Simulation summary

LiCaGaN2 (space group P21/c), P substituting for N (site 2 of 2), 1 in 16
functional: HSE06
a-axis length: 5.833 Å
unit cell dimension b: 7.017 Å
c-axis length: 5.973 Å
doped-site bond distance d_avg, averaged over the 4 nearest neighbours: 2.289 Å
lattice volume change on a per-atom basis: 4.515 %

MoAl12 (space group Im-3), W substituting for Mo, 1 in 4
functional: r2SCAN
a-axis length: 7.536 Å
doped-site bond distance d_avg, averaged over the 12 nearest neighbours: 2.711 Å
lattice volume change on a per-atom basis: 0.043 %

Ta6CoSn2 (space group P31m)
functional: r2SCAN
a-axis length: 7.359 Å
c-axis length: 3.446 Å

CrB4 (space group Pnnm)
functional: r2SCAN
a-axis length: 4.705 Å
unit cell dimension b: 5.445 Å
c-axis length: 2.845 Å
density: 4.338 g cm⁻³
average nearest-neighbor distance: 1.787 Å
minimum nearest-neighbour distance: 1.724 Å
experiment: a = 4.747, b = 5.48, c = 2.868 Å (single crystal, single-crystal X-ray diffraction, on the paper's own axes), density = 4.25 g/cm³ (theoretical density)

ordered Ge0.875Si0.125 (space group Pm)
functional: r2SCAN
a-axis length: 6.561 Å
unit cell dimension b: 3.976 Å
c-axis length: 6.873 Å

AuGaBrI3 (space group P1)
functional: rev-vdW-DF2
a-axis length: 5.956 Å
unit cell dimension b: 6.362 Å
c-axis length: 7.154 Å
density: 5.492 g cm⁻³
average nearest-neighbor distance: 2.533 Å
average interlayer spacing: 5.321 Å

Mg2Rh5B2Ge (space group P4/mbm), Al on the Ge site, 1/4 substitution
functional: r2SCAN
a-axis length: 9.329 Å
c-axis length: 2.907 Å
doped-site bond distance d_avg, averaged over the 8 nearest neighbours: 2.567 Å
lattice volume change on a per-atom basis: -0.096 %

Co7B3 (space group P63mc)
functional: r2SCAN
a-axis length: 6.963 Å
c-axis length: 4.284 Å